Calculations on InGa2AlSb4 (R3m) (+3% uniaxial strain along [0001]) with r2SCAN yield a total energy per atom referenced to zero strain of 7.807 meV per atom and a uniaxial stress (tension positive) of 2.715 GPa.
With PBEsol, we obtain for tetragonal SrTiO3 (I4/mcm) (-1% axial strain in the [001] direction) a total energy per atom referenced to zero strain of 1.075 meV per atom and a uniaxial stress (tension positive) of -2.881 GPa.
Calculations on trigonal ordered Mg0.125Cd0.375Zn0.5O (P3m1) with MACE-MPA-0 (machine-learned potential) (remark: without LO-TO splitting) yield a highest phonon wavenumber at q = 0 (without LO–TO splitting) of 545 cm⁻¹.
Calculations on tetragonal Li2PtF6 (P42/mnm) with PBEsol (remark: without LO-TO splitting) yield a highest phonon wavenumber at q = 0 (without LO–TO splitting) of 626 cm⁻¹.
Calculations on monoclinic ordered Zr0.25Hf0.75Si (Pm) (-1.2% (001) biaxial strain) with PET-OMat-S (machine-learned potential) yield a total energy per atom referenced to zero strain of 4.296 meV per atom and an average in-plane stress (tensile positive) of -3.264 GPa.
With PBE, we obtain for cubic Ti4Co7Al6 (Im-3m) a total magnetic moment per atom of 0.1 μB/atom.
Calculations on monoclinic Nb2VN3 (Cm) (+2% axial strain in the [001] direction) with CHGNet 0.3.0 (machine-learned potential) yield a volume of 10 Å³ per atom.
With PBEsol, we obtain for rhombohedral ordered LiTa0.5Nb0.5S3 (R-3) (-1% axial strain in the [0001] direction) a mean strain normal to the load axis of 0.361 %.
Calculations on an ultrathin sheet of ordered Sb2Se2.5S0.5 (in-plane uniaxial ε = -0.8%, ⊥ shortest lattice translation) with r2SCAN yield an ionisation energy of 5.9 eV.
As measured, TiTe (P63/mmc) has a volume of 20.34 Å³/atom (diffraction). Calculations on NiAs-type TiTe (P63/mmc) with PET-OMAD-S (machine-learned potential) yield a volume of 20 Å³ per atom.
Calculations on monoclinic Hf3NbS8 (P2/m) with PBE+D3(BJ) yield a volume of 21 Å³ per atom.
Calculations on tetragonal PbZnSSe (P4/mmm) (external pressure of 4 GPa) with PBEsol yield a volume of 21 Å³ per atom.
With r2SCAN, we obtain for In4Te5S (Cm) (remark: doubtful) a hole effective mass (harmonic mean over directions) of 0.826 m0.
Calculations on Al6S7 (P21/m) with PBEsol yield an average distance from the S site to its first coordination shell of 2.418 angstrom.
When Mg0.2Zn0.8O (wurtzite, P63mc) is measured, the band gap is 3.58 eV (film, 300 K, UV-Vis transmittance and reflectance). Calculations on rhombohedral ordered Mg0.2Zn0.8O (R-3m) with HSE06 yield a calculated bandgap energy of 3.2 eV.
Calculations on rhombohedral ordered In0.2Al0.8P (R3m) with PBE yield a single-crystal elastic constant C13 of 40.11 GPa, a single-crystal elastic constant C33 of 153.9 GPa, a single-crystal elastic constant C44 of 37.79 GPa, a Poisson's ratio (Voigt–Reuss–Hill average) of 0.265, a Vickers hardness HV from an empirical formula of 6.507 GPa and a polycrystalline longitudinal sound velocity of 6.861 km s⁻¹.